triclinic Bi8In2RhIrTa4O28(0 1 0) (P1)
functional: r2SCAN meta-GGA
surface energy σ: 0.8 J/m^2

NdTa3O9 (Pmc21), no spin
functional: r2SCAN meta-GGA
average volume per atom: 14 Å³/atom
measured: NdTa3O9 (P21/m): volume 12.79 Å³/atom (diffraction)

monoclinic Eu4ZrN4(2 0 -1) (C2/m)
functional: r2SCAN meta-GGA
WF: 2.5 eV

YAl3C3 (P-31m), (0001) surface
functional: r2SCAN meta-GGA
surface energy σ: 1.3 J/m^2

tetragonal CuGaSi2P4 (I-42m)
functional: r2SCAN meta-GGA
computed Eg^dir: 0.83 eV

monoclinic ZnSbO3F (Cm)
functional: HSE06 hybrid DFT
computed Eg^dir: 3.04 eV
computed fundamental gap including spin–orbit effects: 3.04 eV

orthorhombic NbPt (Pmmn)
functional: r2SCAN meta-GGA
ΔHf: -0.7 eV/atom

rhombohedral CdHfO3 (R-3)
functional: HSE06+D3
magnetic moment per atom: 0.0 μ_B/atom

monoclinic Y4ScN5 (C2/m)
functional: r2SCAN+rVV10
magnetic moment per atom: 0.0 μ_B/atom

tetragonal Mg5InAl9Te20 (I-4)
functional: derived from HSE06, and from the study of doping limits (r2SCAN+rVV10, against HSE06's band edges)
doping-limit window width: 0.91 eV

trigonal Ca2MgGeS4 (P3m1)
functional: r2SCAN meta-GGA
magnetic moment per atom: 0.0 μ_B/atom

tetragonal Ta5W17GeSb (I4mm)
functional: r2SCAN meta-GGA
magnetic moment per atom: 0.0 μ_B/atom

orthorhombic K2B4C5N3(1 0 0) (Amm2)
functional: r2SCAN+rVV10
surface energy σ: 0.1 J/m^2

monoclinic Mo2P (P21/m)
functional: r2SCAN meta-GGA
B0: 245 GPa

β-CuI (P63mc)
functional: r2SCAN+rVV10
ρ_calc: 5.91 g/cm^3
crystal binding energy relative to isolated atoms: 2.96 eV/atom
measured: CuI (F-43m): cohesive energy 2.65 eV per atom; CuI (marshite, F-43m): density 5.67 g/cm³

rhombohedral CaHgO2 (R-3m)
functional: r2SCAN+rVV10
ρ_calc: 6.68 g/cm^3
formation energy with respect to competing phases: -90 meV atom⁻¹
crystal binding energy relative to isolated atoms: 4.12 eV/atom

monoclinic LaBi7S12 (P21/m)
functional: r2SCAN+rVV10
magnetic moment per atom: 0.0 μ_B/atom

cubic Sc6Pd16Ge7 (Fm-3m)
functional: r2SCAN meta-GGA
B0: 145 GPa

hexagonal Y6MoSb2 (P-62m)
functional: r2SCAN meta-GGA
B0: 60 GPa

orthorhombic KBaLaSiO5 (Ima2)
functional: an estimate of Ce³⁺'s light (r2SCAN+U ΔSCF and a learned potential's force constants, scaled to measurement)
estimated Ce³⁺ 5d–4f photoluminescence (PL) energy: 2.42 eV

Na2Ba3Sr3Ca2B6N12 (P-1), (101) surface
functional: r2SCAN meta-GGA
remark: may be polar
surface energy σ: 1.1 J/m^2

tetragonal CsTa8Si2Te8 (P422)
functional: r2SCAN+rVV10
ΔHf: -0.7 eV/atom

InRe3N6 (P6322)
functional: r2SCAN meta-GGA
ρ_calc: 10.67 g/cm^3
formation energy with respect to competing phases: -89 meV atom⁻¹
crystal binding energy relative to isolated atoms: 5.53 eV/atom

In3Te2 (R-3m)
functional: r2SCAN+rVV10
average volume per atom: 30 Å³/atom